Calculated properties

According to PET-OMat-S (machine-learned potential), Sr2Au3Ag [Fmmm] has a volume of 26.4 Å³ per atom.
At the DFT (PBEsol) level, ordered Si0.5Sn0.5 [No. 58] shows a volume of 26.7 Å³ per atom.
According to r2SCAN meta-GGA, lithium metazirconate (Li2ZrO3) [No. 65] has a volume of 10.7 Å³ per atom.
According to DFT (PBEsol), CrV5C4 [No. 8] has a volume of 9.5 Å³ per atom.
At the r2SCAN meta-GGA level, CaLi4Sb2 [No. 166] shows a volume of 21.9 Å³ per atom.
According to PET-OMAD-S (machine-learned potential), LiC2HO2 [P-1] has a volume of 9.9 Å³ per atom. In experiments on LiC2HO2 (P-1), the volume is 9.79 Å³/atom (120 K, diffraction).
At the r2SCAN meta-GGA level, CaNiSi2 [Cmcm] shows a volume of 16.7 Å³ per atom.
At the EAM (force field) level, Al3Ti2Zr3 [No. 5] shows a volume of 20.0 Å³ per atom.